Computed values

We ran LDA on L12 Ni3Pd [Pm-3m] and found that its D(E) averaged from about 0.2 eV below to about 0.2 eV above EF is 1.806 states/eV per atom, its mean Fermi velocity ⟨vF⟩ is 2.427 10⁵ m/s, its spin polarization near the Fermi level is -76.53 % and its highest spin moment of any atom is 0.697 μB. When tetragonal PdF2 is calculated with PBEsol, the mean atomic volume is 13.5 Å³ per atom. Experiment gives it a volume of 13.87 Å³/atom (diffraction). We ran PBEsol on a (100)-oriented surface of CoNi2Si6 [Immm] (5.7 Å thin film) (remark: doubtful) and found that its D(E) averaged from about 0.2 eV below to about 0.2 eV above EF is 0.510 states/eV per atom. When a (100)-oriented surface of NaBiSSe [Pmn21] (8.4 Å thin film) is calculated with PBE+D3(BJ), the electron affinity χ is 3.89 eV. When ordered InAs0.75P0.25 [P-43m] is calculated with revTPSS (remark: doubtful: it includes the strain energy of another functional's geometry), the formation energy per atom is -0.16 eV/atom. When alpha-WO3 [P4/ncc] is calculated with PBEsol, the formation energy per atom is -2.21 eV/atom. When WO3 (P21/c) is measured, the formation enthalpy is -842.9 kJ/mol. We ran PBE on SiGe3O8 [C2] and found that its mean Si–neighbor distance (4 nearest neighbors) is 1.636 Å and its mean Ge–neighbor distance (4 nearest neighbors) is 1.763 Å. When Hf3Si3N8 [C2] is calculated with PET-MAD-S 1.6 (machine-learned potential), the mean atomic volume is 11.6 Å³ per atom. When the (010) surface of Cs2AgCuO2 [C2/m] (5.9 Å film) is calculated with PBE, the electron affinity χ is 1.27 eV. We ran LDA on CoNiAl2 [P4/mmm] and found that its net spin moment is 0.06 μB/atom. We ran PBE+D3(BJ) on NbW3S5Se3 [Cm] and found that its average layer spacing d_avg is 6.076 Å. When an iodine dopant on a sulfur site (I_S) in CdBe3SSe3 [R3m] (site fraction 1/4) is calculated with PBEsol (remark: doubtful), the total magnetization of the cell is 0.221 μB and the highest spin moment of any atom is 0.006 μB. When the (010) surface of HfTi2N3 [C2/c] (9.2 Å film) is calculated with PBEsol, the electron work function is 2.99 eV. We ran PBEsol on a (100)-oriented surface of t-ZrO2 (9.0 Å thin film) and found that its electron affinity χ is 2.13 eV. In experiments on ZrO2 (phase not stated), the electron affinity is 2.5 eV. When Se substituting for S in Sr3Sc2Cu2O5S2 [I4/mmm] (1 in 4) is calculated with PBEsol, the substitution energy is 0.21 eV. We ran PBEsol on the neutral arsenic vacancy (V_As) (next to 4 In) in InGaNAs [P3m1] (supercell of 32 atoms) and found that its mean outward displacement of first-shell atoms from the defect site is -0.248 Å and its largest host-atom relaxation distance is 0.349 Å. When ordered In0.2Ga0.4Al0.4Sb [R3m] is calculated with PET-OMAD-S (machine-learned potential), the minimum optical phonon frequency ω_min at the Γ point (imaginary modes negative) is 28.17 cm^-1. When Ca substituting for Li in NaLiC2 [Imm2] (1 in 8) is calculated with PET-OMat-S (machine-learned potential), the substitution energy is -0.48 eV. When CrFeB4 [P-6m2] is calculated with RPBE, the D(E) averaged from about 0.4 eV below to about 0.4 eV above EF is 0.465 states/eV per atom. We ran PET-MAD-S 1.6 (machine-learned potential) on Pd5Pt3GeSi7 [Pm] and found that its B0 is 156 GPa. When Cd substituting for Ag in Na3AgIn2 [Fd-3m] (1 in 4) is calculated with r2SCAN, the substitution energy is 0.00 eV. When Bi substituting for Te in a sheet of Sb2Se2Te (1 in 7) is calculated with PBE, the electron work function is 5.39 eV. We ran PBEsol on ScInN2 [C2/m] and found that its separation of the closest pair of atoms is 2.189 Å. When a sheet of BiSbI6 [P312] (2-layer) is calculated with LDA, the cleavage energy Ecl is 0.21 J m⁻².